DFT results

Compound & Space group & Case & experiment & Method & Remark & Result \\
\hline
orthorhombic Ag1 Hf1 Zn14 & Amm2, No. 38 & neutral vacancy on the zinc sublattice (next to 2 Ag, 2 Hf and 7 Zn), 32-atom cell & - & DFT-PBEsol & - & density of states within about 0.4 eV of the Fermi level 0.294 states/eV per atom \\
hexagonal La1 Mn2 Rh3 & P6/mmm, No. 191 & neutral lanthanum on the manganese site, 36-atom cell & - & DFT-PBEsol & - & density of states within about 0.4 eV of the Fermi level 0.755 states/eV per atom; spin polarisation near the Fermi level 9.76 %; net spin moment of the cell 37.1 μB; largest spin moment on one atom 3.157 μB \\
cubic Fe3 Ge1 & Pm$\bar{3}$m, No. 221 & - & ordered moment = 2.2 μB (for Fe, magnetization and Mossbauer spectroscopy) & DFT-PBEsol & - & density of states within about 0.4 eV of the Fermi level 0.936 states/eV per atom; largest spin moment on one atom 2.147 μB \\
monoclinic Al5 As1 Ga3 N7 & Cm, No. 8 & tin-for-gallium substitution (site 1 of 3), 1 in 6 & - & optB88-vdW & - & density of states within about 0.4 eV of the Fermi level 0.069 states/eV per atom \\
lacunar spinel V$_4$AlS$_8$ & F$\bar{4}$3m, No. 216 & bromine-for-sulfur substitution (4-fold site), 1 in 16 & - & r2SCAN+D3(BJ) & - & density of states within about 0.4 eV of the Fermi level 0.257 states/eV per atom; spin polarisation near the Fermi level 32.07 %; net spin moment of the cell 11.02 μB; largest spin moment on one atom 1.699 μB \\
Ta3Nb5 & P4/mmm & - & - & HSE12s & - & density of states within about 0.4 eV of the Fermi level 1.223 states/eV per atom \\
body-centered cubic Nb & - & substitutional rhodium, 1 in 32 & - & HSE12 & - & density of states within about 0.4 eV of the Fermi level 1.014 states/eV per atom \\
tetragonal Ir1 Rh9 Ti2 & P4/mmm, No. 123 & - & - & optB88-vdW & - & density of states within about 0.4 eV of the Fermi level 0.920 states/eV per atom \\
tetragonal Ca1 Mn1 P2 Rh1 & I$\bar{4}$m2, No. 119 & neutral oxygen interstitial, 25-atom cell & - & hybrid DFT (HSE06) & - & density of states within about 0.4 eV of the Fermi level 0.245 states/eV per atom \\
rhombohedral ordered LaTe$_{0.75}$S$_{0.25}$ & R$\bar{3}$m, No. 166 & neutral vacancy on the tellurium sublattice (site 2 of 2), 32-atom cell & - & r2SCAN+rVV10 & - & density of states within about 0.4 eV of the Fermi level 0.619 states/eV per atom \\
triclinic C5 Ge3 Si4 Sn4 & P1, No. 1 & - & - & hybrid DFT (HSE06) & - & density of states within about 0.4 eV of the Fermi level 0.070 states/eV per atom \\
hexagonal Au1 Cu6 Sn5 & P$\bar{6}$m2, No. 187 & platinum-for-copper substitution (site 1 of 3), 1 in 18 & - & MS0 & - & density of states within about 0.4 eV of the Fermi level 0.352 states/eV per atom \\
Ba2N2At & P-1 & Ca substituting for Ba, 1 in 12 & - & optB88-vdW & - & density of states within about 0.4 eV of the Fermi level 0.392 states/eV per atom \\
hexagonal C1 Ga2 Mo2 & P6$_3$/mmc, No. 194 & vanadium-for-molybdenum substitution, 25% V & - & DFT-PBEsol & - & density of states within about 0.4 eV of the Fermi level 0.464 states/eV per atom \\
Li2CuAs & P-3m1 & Cd substituting for Li, 1 in 36 & - & GAM & - & density of states within about 0.4 eV of the Fermi level 0.083 states/eV per atom \\
tetragonal Pd1 Pt1 Sn4 & P4/mmm, No. 123 & neutral vacancy on the tin sublattice, 24-atom cell & - & rev-vdW-DF2 & - & density of states within about 0.4 eV of the Fermi level 0.402 states/eV per atom \\
tetragonal Ga3 La2 Pt4 Zn1 & P$\bar{4}$m2, No. 115 & neutral vacancy on the gallium sublattice (5-fold site), 30-atom cell & - & r2SCAN+SOC & - & density of states within about 0.4 eV of the Fermi level 0.588 states/eV per atom \\
tetragonal Ru3 Si2 Ta1 & P4/mmm, No. 123 & - & - & HISS & doubtful: the average over energy may be far from the value at the Fermi level itself, and can even change the other way & density of states within about 0.4 eV of the Fermi level 0.386 states/eV per atom \\
Ca2AuGe2 & C2/m & Ta substituting for Ca (11-fold site), 1 in 12 & - & DFT (LDA) & - & density of states within about 0.4 eV of the Fermi level 0.322 states/eV per atom \\
Ag4SnBi & F-43m & Sb substituting for Bi, 1 in 4 & - & DFT (r2SCAN) & - & density of states within about 0.4 eV of the Fermi level 0.325 states/eV per atom \\
trigonal In3 Pt2 & P$\bar{3}$m1, No. 164 & gallium-for-platinum substitution, 1 in 12 & - & hybrid DFT (HSE06) & - & density of states within about 0.4 eV of the Fermi level 0.201 states/eV per atom \\
triclinic Bi2 Mn1 O8 Pd3 & P$\bar{1}$, No. 2 & - & - & r2SCAN-L & - & density of states within about 0.4 eV of the Fermi level 0.196 states/eV per atom; spin polarisation near the Fermi level -26.82 %; largest spin moment on one atom 2.658 μB \\
Mg4Co3IrSn4 & I-42m & - & - & DFT (LDA) & - & density of states within about 0.4 eV of the Fermi level 0.611 states/eV per atom; spin polarisation near the Fermi level 1.71 %; largest spin moment on one atom 0.214 μB \\
hexagonal Al1 Ga1 La1 & P6$_3$/mmc, No. 194 & silicon-for-aluminum substitution, 1 in 8 & - & rev-vdW-DF2 & - & density of states within about 0.4 eV of the Fermi level 0.558 states/eV per atom \\
MnAgAl2 & P4/mmm & neutral Mn vacancy, 32-atom cell & - & hybrid DFT (HSE06) & - & density of states within about 0.4 eV of the Fermi level 0.255 states/eV per atom; spin polarisation near the Fermi level -6.33 %; net spin moment of the cell 22.27 μB; largest spin moment on one atom 3.639 μB \\
tetragonal Ag1 Cl6 Cs2 Pb1 & I4/mmm, No. 139 & neutral vacancy on the cesium sublattice, 40-atom cell & - & DFT-PBEsol & - & density of states within about 0.4 eV of the Fermi level 0.185 states/eV per atom \\
trigonal Al6 Fe1 Zn2 & P31m, No. 157 & cadmium-for-zinc substitution, 1 in 12 & - & HSEsol & - & density of states within about 0.4 eV of the Fermi level 0.298 states/eV per atom \\
orthorhombic Ag1 Cu4 Ti3 & Pmm2, No. 25 & neutral vacancy on the silver sublattice, 32-atom cell & - & DFT (r2SCAN) & - & density of states within about 0.4 eV of the Fermi level 0.797 states/eV per atom \\
rhombohedral Fe1 Ni4 & R$\bar{3}$m, No. 166 & gold-for-nickel substitution (next to 3 Fe and 9 Ni), 1 in 28 & - & DFT (r2SCAN) & - & density of states within about 0.4 eV of the Fermi level 1.000 states/eV per atom; spin polarisation near the Fermi level -71.99 %; net spin moment of the cell 39.42 μB; largest spin moment on one atom 2.916 μB \\
tetragonal Cd1 S2 Sn1 & P4/mmm, No. 123 & indium-for-tin substitution, 1 in 8 & - & vdW-DF-C09 & - & density of states within about 0.4 eV of the Fermi level 0.172 states/eV per atom \\
monoclinic Co3 Ni8 & C2/m, No. 12 & zinc-for-cobalt substitution (next to 4 Co and 8 Ni), 16.7% Zn & - & DFT-PBEsol & - & density of states within about 0.4 eV of the Fermi level 1.254 states/eV per atom; spin polarisation near the Fermi level -66.22 %; net spin moment of the cell 17.89 μB; largest spin moment on one atom 1.716 μB \\
rhombohedral In1 Mg3 Rh3 & R$\bar{3}$m, No. 166 & neutral indium on the magnesium site, 28-atom cell & - & SCAN+rVV10 & - & density of states within about 0.4 eV of the Fermi level 0.267 states/eV per atom \\